First-principles data

When Mg4IrCu (No. 123) is calculated with r²SCAN, the volume is 17.0 Å³ per atom.
We ran PBEsol on PtI3 (No. 150) and found that its volume is 33.0 Å³ per atom.
We ran PBEsol on CaCu2As2 (No. 129) and found that its volume is 17.2 Å³ per atom.
When Hf2CuSi4 (No. 63) is calculated with PET-OMAD-S (machine-learned potential), the volume is 15.3 Å³ per atom.
We ran PBEsol on ordered Cd0.5Hg1.5GeTe4 (No. 5) and found that its volume is 33.6 Å³ per atom.
When Au6Mg5Cu3 (No. 38) is calculated with PBEsol, the volume is 16.3 Å³ per atom.
When LaIrIn2 (No. 63) is calculated with SevenNet-l3i5 (machine-learned potential), the volume is 23.8 Å³ per atom.
When MgLa2Co2 (No. 71) is calculated with r2SCAN+rVV10, the volume is 21.6 Å³ per atom.
We ran HSE06 on ordered Mg0.4Cd0.6Te (No. 119) and found that its volume is 34.7 Å³ per atom.
We ran r²SCAN on In3Au6BiSb2 (No. 8) and found that its volume is 23.6 Å³ per atom.
When Mg3BN3 (No. 123) is calculated with PBEsol, the volume is 10.6 Å³ per atom. When Mg3BN3 (P63/mmc) is measured, the volume is 12.46 Å³/atom (diffraction).
When SrAgAuSiTe3Se (No. 1) is calculated with PBEsol, the volume is 28.5 Å³ per atom.